First-principles data

Hg8Zn3MoTe12 (P1) by r²SCAN+rVV10 → K0 42 GPa
Fe7Ti3O15 (P-1) by r²SCAN+U → K0 194 GPa
tetragonal Ag4 Zn3 (No. 139) by r²SCAN+rVV10 → K0 112 GPa
tetragonal Be2 Ta3 (No. 127) by r2SCAN → K0 195 GPa
monoclinic Ge2 Pd5 (No. 15) by r2SCAN → K0 144 GPa
Y5Ge3 (P63/mcm) by r2SCAN → K0 74 GPa
tetragonal As2 Ga1 Ni7 (No. 139) by r2SCAN → K0 181 GPa
hexagonal Bi1 In2 Pt3 (No. 191) by r²SCAN+rVV10 → K0 133 GPa
B2 CoGa (Pm-3m) by r2SCAN → K0 186 GPa
InRuO4 (P2/c) by r2SCAN → K0 188 GPa
orthorhombic Li1 N3 Si2 (No. 36) by r²SCAN+rVV10 → K0 171 GPa
FePt2 (I4/mmm) by r2SCAN → K0 234 GPa
9R-barium ruthenium trioxide (No. 166) by r2SCAN → K0 120 GPa
Ti2WO6 (P-31m) by r²SCAN+U+rVV10 → K0 240 GPa
rhombohedral Ho1 Sb1 Te3 (No. 166) by r²SCAN+rVV10 → K0 29 GPa
Ca2Pt2Ga (C2/c) by r2SCAN → K0 84 GPa
NaCl-type holmium monobismuthide by r2SCAN → K0 60 GPa
triclinic Ag9 Cu31 (No. 1) by r2SCAN → K0 143 GPa
monoclinic C4 Hf2 Ti3 (No. 12) by r2SCAN → K0 204 GPa
doubly ordered perovskite NaYNiWO₆ by r2SCAN → K0 151 GPa
Rb3(CO3)F (R-3c) by r2SCAN → K0 29 GPa
tetragonal Mg2 Pt9 W1 (No. 123) by r2SCAN → K0 230 GPa
orthorhombic Hf2 Mg3 Ni2 (No. 65) by r2SCAN → K0 71 GPa
cubic C4 Nb3 Ta1 (No. 221) by r²SCAN+rVV10 → K0 324 GPa
tetragonal Ag1 Ru1 Y2 (No. 123) by r2SCAN → K0 86 GPa
CrVO4-type aluminum orthophosphate by r²SCAN+rVV10 → K0 140 GPa; vs lab value: bulk modulus 118 GPa
NbMn₂ Laves phase by r2SCAN → K0 112 GPa
orthorhombic Os1 Ti5 (No. 65) by r2SCAN → K0 145 GPa
Ba2Cd3Bi4 (Cmce) by r²SCAN+rVV10 → K0 41 GPa
K2NiF4-type Rb2MgF4 (I4/mmm) by r2SCAN → K0 47 GPa
trigonal Ca2 Se3 Y1 (No. 164) by r²SCAN+rVV10 → K0 64 GPa
orthorhombic Hf1 Sc2 Se4 (No. 65) by PBEsol → K0 69 GPa